Simulation summary

Compound	Space group	Method	Average volume per atom [Å³ per atom]	measured
NbTa₂Mo	Fm3̄m, cubic	r2SCAN-L	17.4	-
CaZn2GaAl	F222	DFT-r2SCAN	18.8	-
YIr₂Ga₂	I4/mmm, tetragonal	DFT-HSE06	17.7	-
TiPtSi	P6̄2m, hexagonal	MS1	14.7	-
Sr₆HfO₈	Fm3̄m, cubic	PET-OMAD-S (machine-learned potential)	17.0	-
CaMgO₂ (calcium magnesium oxide)	P4/nmm, tetragonal	DFT-HSE06	12.7	-
GaNbO₄ (gallium niobate)	P2₁2₁2, orthorhombic	DFT-r2SCAN	10.7	GaNbO4 (C2): volume = 12.59 Å³/atom (diffraction)
ordered Cs₁.₅Rb₀.₅AuP	Pm, monoclinic	DFT-r2SCAN	34.3	-